Calculated properties

BaGaAlSe4 in P4/nbm (+1.5% (001) biaxial strain, out-of-plane dimension fixed) was studied in MACE-MPA-0 (machine-learned potential) (remark: without LO-TO splitting), where its highest zone-center phonon equals 368 cm-1. TiHf2B6 in P6/mmm was studied in WC, where its volume equals 9.4 Å³/atom. rhombohedral LaFeO3 (P = 7.5 GPa) was studied in r²SCAN, where its volume equals 11.6 Å³/atom. Measurements on LaFeO3 (Pnma) at ambient pressure find a volume of 12.11 Å³/atom (diffraction). CaSn2S3 in I4/mmm (uniaxial strain ε = +1.5% along [100]) was studied in PET-OMAD-S (machine-learned potential), where its energy relative to the unstrained cell equals 0.965 meV/atom and its uniaxial stress, positive in tension equals 0.882 GPa. Within HSE06, BeZn3S2Se2 in Amm2 is found to have a computed band gap of 3.12 eV. AsN in C2/m was studied in optB88-vdW (remark: doubtful: it relaxed to a cell whose proportions differ from the given one's by over 8%), where its computed smallest direct gap equals 1.832 eV. Within PBEsol, SrPbTeO6 in P312 is found to have an elastic constant C13 of 48.41 GPa, an elastic constant C33 of 88.51 GPa, an elastic constant C44 of 36.38 GPa, a Poisson's ratio (Hill average) of 0.304, a longitudinal speed of sound in a polycrystal of 4.672 km/s and a transverse speed of sound in a polycrystal of 2.479 km/s. In2TeSe in R3m was studied in HSEsol, where its computed band gap equals 0.67 eV. Within TASK, ZnTe in P63mc is found to have a computed band gap of 2.60 eV. Measurements on ZnTe (sphalerite, F-43m) find a band gap of 2.2 eV. Within HSE06, ZnGa2O4 in Imma is found to have a lattice constant a of 5.818 Å, a lattice constant b of 5.936 Å, a lattice constant c of 8.332 Å, a density of 6.205 g/cm³, a mean distance to the nearest neighbour of 1.913 Å and a mean distance from Zn to its 6 nearest neighbours of 2.077 Å. As measured, ZnGa2O4 (Fd-3m) has a density of 6.1544 g/cm³. Within PET-OMat-S (machine-learned potential), Pb4SSe2Te in R3m (under biaxial strain of +1.5% in the (11-20) plane) is found to have a volume of 31.1 Å³/atom. Within HSE06+D3, Mo2SSe2Te in Pm (under biaxial strain of +1% in the (001) plane) is found to have a lattice constant a of 5.731 Å, a lattice constant b of 3.317 Å, a lattice constant c of 6.849 Å, a density of 6.717 g/cm³, a mean distance to the nearest neighbour of 2.485 Å and a shortest distance from Se to its first shell of neighbours of 2.511 Å. CaPb2MoO6 in C2/m was studied in r²SCAN, where its lowest optical phonon at the zone centre (negative if imaginary) equals -35.62 cm⁻¹. NbTaWMo in Pmmm was studied in LDA, where its density of states within about 0.2 eV of the Fermi level equals 0.642 states/eV per atom and its mean Fermi velocity equals 7.272 10⁵ m/s. Ag2CdGeS4 in I-4 was studied in HSE06, where its computed band gap equals 1.95 eV. In the lab, Ag2CdGeS4 (orthorhombic) shows a band gap of 2.32 eV. Within r²SCAN, BeCdSn2Sb4 in I-4 is found to have a lowest optical phonon at the zone centre (negative if imaginary) of 48.09 cm⁻¹.